First-principles data

| formula | symmetry | case | method | result | measured |
|---|---|---|---|---|---|
| Hf5SnN6 | C2/m | biaxial ε_∥ = +2.4%, (010) plane | MACE-MPA-0 (machine-learned potential) | E_strained − E_unstrained 9.715 meV/atom; ⟨σ_∥⟩ (tension positive) 5.393 GPa | - |
| Mn3ZnN | Pm-3m | - | PBEsol | V/N 10.4 Å³ per atom | volume 11.88 Å³/atom (diffraction) |
| Mo3NbSe8 | Pmm2 | - | GFN1-xTB (tight binding) | B_0 47 GPa | - |
| Sr2TiSnO6 | Fm-3m | - | PBEsol | heat of formation -2.80 eV/atom | - |